DFT results

r2SCAN meta-GGA gives Sc2InGaO6 (space group P-3m1) an average volume per atom of 12.3 Å³/atom.
r2SCAN meta-GGA predicts that cubic perovskite AlBiO$_3$ (at 2.5 GPa) has an average volume per atom of 10.5 Å³/atom.
PET-OMAD-S (machine-learned potential) predicts that ordered In$_{0.5}$Ga$_{0.5}$N (space group P3m1, trigonal) has an average volume per atom of 13.4 Å³/atom.
GGA-PBEsol gives YSc$_2$In$_2$N$_5$ (yttrium scandium indium nitride) (space group R$\bar{3}$m, rhombohedral) an average volume per atom of 12.3 Å³/atom.
MACE-MPA-0 (machine-learned potential) predicts that CsKH6SnO6 (space group R3) has an average volume per atom of 12.6 Å³/atom.
r2SCAN meta-GGA predicts that PdSn$_4$ intermetallic (space group Ccce, orthorhombic) has an average volume per atom of 24.2 Å³/atom. In experiments on it, the volume is 23.55 Å³/atom (diffraction).
PBE+D3(BJ) predicts that NbWSSe$_3$ (space group P3m1, trigonal) has an average volume per atom of 19.8 Å³/atom.
GGA-PBE predicts that Pb$_2$AlBiO$_6$ (lead aluminum bismuth oxide) (space group Fm$\bar{3}$m, cubic) (at 4 GPa) has an average volume per atom of 13.2 Å³/atom.